Calculated properties

When VCu (Pmma, #51) (in the VPt lattice) is calculated with DFT-HSE06, the computed band gap is 0.00 eV. When B2 ZrRu is calculated with DFT-r2SCAN, the computed band gap is 0.00 eV. We ran DFT-r2SCAN on YPtAuAg (I-4m2, #119) (under uniaxial strain of -0.5% in the [001] direction) and found that its computed band gap is 0.00 eV. We ran vdW-DF-cx on SrAgIrGe2 (I-4m2) and found that its computed band gap is 0.00 eV. We ran DFT-r2SCAN on Cd2MnS3 (P63mc, #186) (+1% biaxial strain parallel to (11-20)) (remark: not the ground state) and found that its computed band gap is 1.01 eV. We ran DD-r2SCANH on HgZn3S4 (P-43m, #215) and found that its computed band gap is 2.61 eV. When TaMoAu2 (Pmmm, #47) (in the TaMoIr2 lattice) is calculated with DFT-HSE06, the computed band gap is 0.00 eV. When SrCa2As2 (P-3m1) is calculated with DFT-HSE06, the computed band gap is 2.20 eV. When Cu2MoBr6 (R-3) (+1.2% biaxial strain in the (0001) plane) is calculated with DFT (LDA), the computed band gap is 0.00 eV. We ran DFT (LDA) on TiRhCuPb (F-43m, #216) and found that its computed band gap is 0.00 eV. When Pt3Rh (Pm-3m, #221) (at 2 GPa) is calculated with DFT-HSE06, the computed band gap is 0.00 eV. When Zr4AlGa (I422, #97) is calculated with DFT-HSE06, the computed band gap is 0.00 eV. When La3Mg2Ga (P-3m1, #164) (in the La3In2Ga lattice) is calculated with mBEEF, the computed band gap is 0.00 eV. We ran DFT-HSE06 on AgSnBr3 (P1, #1) and found that its computed band gap is 3.14 eV. We ran DFT-r2SCAN on RbFeSe2 (C2/c, #15) (+1.6% biaxial strain parallel to (010)) and found that its computed band gap is 1.12 eV. When Zn3CdSe4 (P-43m, #215) is calculated with DFT-HSE06, the computed band gap is 2.14 eV. As measured, Zn3CdSe4 (alloy, F-43m) has a band gap of 2.46 eV (film, 15 K, photoluminescence).